Crystal; Symmetry; Functional; Remark; Result; observed
Mg3Pt12Sb; P4/mmm; r²SCAN; metallic, and in good metals electrons carry most of the heat; "carrier thermal conductivity at 300 K according to the Wiedemann–Franz law 22 W m-1 K-1; K/G 2.79; longitudinal speed of sound 4.26 km s⁻¹; transverse sound velocity 2.10 km s⁻¹; average elastic wave velocity v_m 2.35 km s⁻¹; Debye temperature (Θ_D) 281 K; minimum lattice contribution to the thermal conductivity 0.76 W m-1 K-1"; -
Cd3Sc; P6_3/mmc; r²SCAN; metallic, and in good metals electrons carry most of the heat; "carrier thermal conductivity at 300 K according to the Wiedemann–Franz law 39 W m-1 K-1; K/G 2.45; longitudinal speed of sound 3.78 km s⁻¹; transverse sound velocity 1.94 km s⁻¹; average elastic wave velocity v_m 2.18 km s⁻¹; Debye temperature (Θ_D) 235 K; minimum lattice contribution to the thermal conductivity 0.56 W m-1 K-1"; -
AuGeHf4N2; P-6m2; r²SCAN; metallic, and in good metals electrons carry most of the heat; "carrier thermal conductivity at 300 K according to the Wiedemann–Franz law 17 W m-1 K-1; K/G 2.07; longitudinal speed of sound 4.76 km s⁻¹; transverse sound velocity 2.58 km s⁻¹; average elastic wave velocity v_m 2.87 km s⁻¹; Debye temperature (Θ_D) 343 K; minimum lattice contribution to the thermal conductivity 0.89 W m-1 K-1"; -
Al4Ir5W; P4/mmm; r²SCAN; metallic, and in good metals electrons carry most of the heat; "Wiedemann–Franz estimate of the electron thermal conductivity in PBEsol at 300 K 70 W m-1 K-1; K/G 1.82; longitudinal speed of sound 5.57 km s⁻¹; transverse sound velocity 3.14 km s⁻¹; average elastic wave velocity v_m 3.49 km s⁻¹; Debye temperature (Θ_D) 434 K; minimum lattice contribution to the thermal conductivity 1.2 W m-1 K-1"; -
ZrCu4Ag; F-43m; r²SCAN; metallic, and in good metals electrons carry most of the heat; "carrier thermal conductivity at 300 K according to the Wiedemann–Franz law 24 W m-1 K-1; K/G 2.19; longitudinal speed of sound 5.20 km s⁻¹; transverse sound velocity 2.77 km s⁻¹; average elastic wave velocity v_m 3.09 km s⁻¹; Debye temperature (Θ_D) 383 K; minimum lattice contribution to the thermal conductivity 1.0 W m-1 K-1"; -
Zr3ZnC; Cmcm; r²SCAN; metallic, and in good metals electrons carry most of the heat; "carrier thermal conductivity at 300 K according to the Wiedemann–Franz law 12 W m-1 K-1; K/G 1.69; longitudinal speed of sound 5.95 km s⁻¹; transverse sound velocity 3.42 km s⁻¹; average elastic wave velocity v_m 3.80 km s⁻¹; Debye temperature (Θ_D) 433 K; minimum lattice contribution to the thermal conductivity 1.0 W m-1 K-1"; -
Au4ScY; P4/mmm; r²SCAN; metallic, and in good metals electrons carry most of the heat; "carrier thermal conductivity at 300 K according to the Wiedemann–Franz law 62 W m-1 K-1; K/G 2.57; longitudinal speed of sound 3.73 km s⁻¹; transverse sound velocity 1.89 km s⁻¹; average elastic wave velocity v_m 2.12 km s⁻¹; Debye temperature (Θ_D) 234 K; minimum lattice contribution to the thermal conductivity 0.57 W m-1 K-1"; -
Cu2MnAl Heusler alloy; Fm-3m; r²SCAN; metallic, and in good metals electrons carry most of the heat; "Wiedemann–Franz estimate of the electron thermal conductivity in PBEsol at 300 K 110 W m-1 K-1; K/G 2.44; longitudinal speed of sound 5.49 km s⁻¹; transverse sound velocity 2.83 km s⁻¹; average elastic wave velocity v_m 3.17 km s⁻¹; Debye temperature (Θ_D) 402 K; minimum lattice contribution to the thermal conductivity 1.1 W m-1 K-1"; Debye temperature = 330 K (calorimetric, low-temperature specific heat)